Calculated properties

SiGe (C2/c), (110) surface, 9.9 Å film, hydrogen-capped by r2SCAN → calculated band gap 1.58 eV; vs experimental value: Si0.5Ge0.5 (alloy, amorphous): optical gap = 1.43 eV (film, hydrogenated a-Si,Ge:H, about 50 at.% Ge, magnetron sputtered, Tauc plot)
Cd$_{2}$Zn$_{4}$S$_{3}$Te$_{2}$Se (Cm, monoclinic) by PBEsol0 → calculated band gap 1.80 eV
β-Sn (110) surface, 10.5 Å thick by WC → calculated band gap 0.00 eV; vs experimental value: bulk Sn (I41/amd): band gap = 0 eV (a metal, no gap)
C40 VSi$_{2}$ (0001) surface (P6$_{4}$22, hexagonal), 8.5 Å thick by LDA → calculated band gap 0.00 eV; vs experimental value: bulk VSi2 (P6222): band gap = 0 eV (a metal, no gap)
CsKSiF$_{6}$ (F$\bar{4}$3m, cubic) by LDA → calculated band gap 6.93 eV
ordered WS$_{0.5}$Se$_{1.5}$ (C2/m, monoclinic), nanosheet, 2-layer by LDA → calculated band gap 1.26 eV
GeO$_{2}$ (001) surface (C2/m, monoclinic), 19.2 Å thick by r2SCAN+D3(BJ) → calculated band gap 2.12 eV; vs experimental value: bulk GeO2 (rutile, P42/mnm): optical gap = 5.35 eV (direct-allowed transition)
ordered Ga$_{0.5}$Al$_{0.5}$As (Pmn2$_{1}$, orthorhombic) by SCAN → calculated band gap 1.53 eV
PtS$_{2}$, nanosheet by PW91 → calculated band gap 1.83 eV
SiWO$_{4}$ (100) surface (Cmmm, orthorhombic), 6.4 Å thick by r2SCAN → calculated band gap 0.30 eV
Nb3TiO8 (Cmmm) by PW91 → calculated band gap 0.00 eV
Na$_{2}$CdPb (110) surface (F$\bar{4}$3m, cubic), 10.6 Å thick by PBEsol → calculated band gap 0.00 eV